Calculated properties

## MoReS4 (space group Cm), sheet, 2 layers
HSE06+D3(BJ) results
calculated band gap Eg: 0.86 eV

## Ba2CuIr (space group R3m), neutral vacant Cu site, 28-atom cell, from the pure elements
optB88-vdW results
remark: doubtful: it includes the strain energy of another functional's geometry
defect formation enthalpy ΔHf: 1.49 eV

## Al3RuSn2Y3 (space group P-62m)
DFT-PBEsol results
frequency of the lowest Γ-point optical mode (negative values denote imaginary frequencies): 111.0 cm-1

## OPb (space group P6_3mc), ultrathin sheet, 2 layers
HISS results
calculated lowest direct bandgap: 3.420 eV
harmonic average of the effective mass of holes over crystal directions: 3.036 m_0
measured: bulk OPb (P4/nmm): smallest direct gap 2.84 eV (300 K, optical absorption)